DFT results

[MS2] haydeeite (Cu3MgO6H6Cl2): net magnetic moment μ = 0.17 μB/atom
[MS2] Co2Si in Pnma (remark: in its own antiferromagnetic order): net magnetic moment μ = 0.00 μB/atom
[vdW-DF2] L12 Pt3Lu in Pm-3m: net magnetic moment μ = 0.00 μB/atom
[revTPSS] C40 NbSi2 in P6222: net magnetic moment μ = 0.00 μB/atom
[RPBE] Fe2MnGa in Fm-3m (remark: in its own antiferromagnetic order): net magnetic moment μ = 0.00 μB/atom
[HSE06+D3] xenotime YbPO4: net magnetic moment μ = 0.17 μB/atom
[BLYP] Ru4PrP12 in Im-3 (remark: 4f moments left out): net magnetic moment μ = 0.00 μB/atom
[rev-vdW-DF2] AuBe5-type Ni5Zr: net magnetic moment μ = 0.00 μB/atom
[revPBE+D3] MnHoO3 in P63cm (remark: 4f moments left out): net magnetic moment μ = 0.27 μB/atom
[AM05] D022 Pt3V in I4/mmm: net magnetic moment μ = 0.00 μB/atom [expt.: saturation moment per atom 0.025 μB (4.2 K, high-field magnetization to 150 kOe)]
[GGA-PBEsol] beta-MnS (remark: in its own antiferromagnetic order): net magnetic moment μ = 0.00 μB/atom
[revPBE+D3] corundum-type V2O3 in R-3c (remark: in its own antiferromagnetic order): net magnetic moment μ = 0.00 μB/atom
[r²SCAN+D4] LiGdF4 in I41/a (remark: in its own antiferromagnetic order): net magnetic moment μ = 0.00 μB/atom
[r²SCAN+rVV10] rutile OsO2: net magnetic moment μ = 0.00 μB/atom
[PBE+D3] jacobsite (Fe2MnO4) (remark: D3 may have made this false): net magnetic moment μ = 0.71 μB/atom [expt.: saturation moment per atom 0.657 μB (spinel, 0 K)]
[optB88-vdW] TiOBr in Pmmn: net magnetic moment μ = 0.00 μB/atom
[r²SCAN+D4] A15 PbNb3: net magnetic moment μ = 0.08 μB/atom
[r²SCANh] CrLiGe2O6 pyroxene: net magnetic moment μ = 0.30 μB/atom
[r²SCAN0] orthorhombic LuFeO3 in Pnma (remark: in its own antiferromagnetic order): net magnetic moment μ = 0.00 μB/atom [expt.: saturation moment per atom 0.0108 μB (orthoferrite, in a saturating field, weak ferromagnetic moment of canted antiferromagnet)]
[DFT-LDA] CoBr2 in P-3m1: net magnetic moment μ = 0.16 μB/atom
[HSEsol] srebrodolskite (Fe2Ca2O5) (remark: in its own antiferromagnetic order): net magnetic moment μ = 0.00 μB/atom
[HSEsol] NbGdBa2O6 in I4/m: net magnetic moment μ = 0.70 μB/atom
[HSE06 hybrid DFT] L12 Pt3Cr (remark: in its own antiferromagnetic order): net magnetic moment μ = 0.00 μB/atom [expt.: saturation moment per atom 0.63 μB (spontaneous magnetization)]
[BEEF-vdW] WAl4 in Cm: net magnetic moment μ = 0.00 μB/atom
[GGA-PBEsol] TmPt2 in Fd-3m (remark: 4f moments left out): net magnetic moment μ = 0.00 μB/atom
[BLYP] spinel V2CuS4 (remark: in its own antiferromagnetic order): net magnetic moment μ = 0.00 μB/atom
[vdW-DF3-opt2] TiFe2O4 in Imma: net magnetic moment μ = 0.03 μB/atom [expt.: TiFe2O4 (ulvöspinel, Fd-3m): saturation moment per atom 0.029 μB (in a saturating field, approximate; weak net moment of a nominal antiferromagnet)]
[MS2] CdI2-type MnI2 (remark: in its own antiferromagnetic order): net magnetic moment μ = 0.00 μB/atom
[PBE+D3] SnMnCo2 in Fm-3m: net magnetic moment μ = 1.25 μB/atom [expt.: saturation moment per atom 1.27 μB (saturation magnetisation)]
[revPBE] 211 MAX phase AlTi2C: net magnetic moment μ = 0.00 μB/atom
[BLYP] 1T-CrTe2 in P-3m1: net magnetic moment μ = 0.83 μB/atom [expt.: saturation moment per atom 0.7 μB (magnetisation)]
[revPBE] β-pyrochlore Os2RbO6: net magnetic moment μ = 0.00 μB/atom